DFT results

| Crystal | Space group | lab value | Theory | Remark | Average volume per atom [Å^3/atom] |
|---|---|---|---|---|---|
| tetragonal Ni3AuIn2 | I4mm, no. 107 | - | MACE-MPA-0 (machine-learned potential) | - | 16.4 |
| Ti3AlN4 | P-43m | - | PET-MAD-S 1.6 (machine-learned potential) | - | 11.7 |
| orthorhombic Sr2HfTiO6 | Amm2, no. 38 | - | MACE-MPA-0 (machine-learned potential) | - | 13.4 |
| trigonal Ta2Te2SeS | P3m1, no. 156 | - | PBE+D3(BJ) | - | 22.5 |
| cubic Li (elemental lithium) | Fm-3m, no. 225 | volume = 21.35 Å³/atom (diffraction) | MACE-MPA-0 (machine-learned potential) | - | 20.0 |
| Mg6Sb3As | R-3m | - | PET-OMat-S (machine-learned potential) | - | 28.2 |
| CaGe2 | P63mc | - | DFT (PBEsol) | - | 23.1 |
| orthorhombic MgFeF4 | Cmmm, no. 65 | - | PET-OMat-S (machine-learned potential) | - | 12.1 |
| tetragonal tin(II) oxide | - | volume = 17.46 Å³/atom (diffraction) | DFT (LDA) | - | 16.7 |
| rhombohedral K4TaNb3S12 | R3m, no. 160 | - | PET-MAD-S 1.6 (machine-learned potential) | - | 23.6 |
| TiVO4 | Cmmm | - | DFT (PBE) | - | 10.4 |
| monoclinic Fe3Pt6NiAg2 | C2/m, no. 12 | - | DFT (PBE) | - | 14.9 |
| monoclinic Li2VO3 | Cc, no. 9 | - | MACE-MPA-0 (machine-learned potential) | - | 9.0 |
| Mn2CoNi | P4/mmm | - | MEAM (force field) | doubtful: it relaxed to a cell whose proportions differ from the given one's by over 8% | 11.5 |
| cubic PdSe2 (palladium diselenide) | Pa-3, no. 205 | PdSe2 (Pbca): volume = 21.20 Å³/atom (diffraction) | DFT (PBEsol) | - | 19.4 |
| TaN | P63/mmc | volume = 9.89 Å³/atom (diffraction) | SevenNet-0 (machine-learned potential) | - | 10.9 |